Computed values

Formula  Symmetry  System  experimental value  Method  Atomic volume [Å3/atom]
Na2O3Ti  C2/c, #15  -  -  PET-OMAD-S (machine-learned potential)  11.0
CoNi2Si6  Immm  -  -  r2SCAN meta-GGA  12.7
ordered Ta0.5Nb0.5N  Pmm2, #25  (010) biaxial strain, ε = -1%  -  PET-OMat-S (machine-learned potential)  10.9
ordered W0.75Mo0.25Ge0.25Si1.75  Pmm2, #25  -  -  PET-MAD-S 1.6 (machine-learned potential)  13.5
ordered LiCl0.8Br0.2  I4/mmm, #139  at 4 gigapascals  -  PW91  16.1
CsPt2S3  R-3m, #166  -  -  PET-OMat-S+D3(BJ) (machine-learned potential)  25.1
NaLi3Ta2Nb2O12  Cm  +3% biaxial strain in the (001) plane  -  DFT (PBE)  15.7
HgY  R-3m, #166  -  HgY (Pm-3m): volume = 24.92 Å³/atom (diffraction)  PET-OMat-S (machine-learned potential)  28.1
NaO10Ta3Zn2  P4/mmm, #123  -  -  DFT (PBE)  14.3
Ga2NiPt  P4/mmm, #123  -  -  DFT (PBEsol)  13.4
rock-salt SbSc  Fm-3m, #225  -  volume = 24.87 Å³/atom (diffraction)  DFT (PBEsol)  24.5
cubic AlP  -  -  -  PBE+D3(BJ)  20.3
LiMgPt4  P-6, #174  (0001) biaxial strain, ε = +3.6%  -  DFT (PBE)  15.9
C8PbSi7  P3m1, #156  -  -  DFT (PBE)  11.4
CTeZn3  Pmmm, #47  -  -  PET-MAD-S 1.6 (machine-learned potential)  17.3
ZB AsGa  -  -  volume = 22.59 Å³/atom (diffraction)  r2SCAN+rVV10  22.5